Computed values

r2SCAN predicts that Al5GaNi6 (Cmmm) has a V/N of 11.8 Å³/atom.

PET-OMat-S (machine-learned potential) predicts that Ag2BaS2SiTe2 (C2) has a V/N of 28.7 Å³/atom.

PET-MAD-S 1.6 (machine-learned potential) predicts that CIn6NP (P-1) has a V/N of 20.1 Å³/atom.

CHGNet 0.3.0 (machine-learned potential) predicts that CoF6Os (R-3) has a V/N of 13.6 Å³/atom.

PBEsol gives PbSnO3 (R3c) a V/N of 13.6 Å³/atom. In experiments on PbSnO3 (Fd-3m), the volume is 15.39 Å³/atom (diffraction).

r2SCAN gives BaBr2O6 (C2/c) a V/N of 18.2 Å³/atom. In the lab, it shows a volume of 17.99 Å³/atom (diffraction).

r2SCAN gives AgAuCaPd (I-4m2) a V/N of 18.7 Å³/atom.

PET-OMat-S (machine-learned potential) gives IrMn3Si (P213) a V/N of 13.3 Å³/atom.

PBEsol gives FeN2 (Pnnm) a V/N of 7.4 Å³/atom.

r2SCAN predicts that HgPb4Se5 (C2/m) has a V/N of 28.4 Å³/atom.

PBEsol predicts that ordered In2Al2.5Ga0.5As4Bi (C2) has a V/N of 26.5 Å³/atom.

PET-OMat-S (machine-learned potential) gives Pd3MnPtNi7 (Pmm2) a V/N of 12.6 Å³/atom.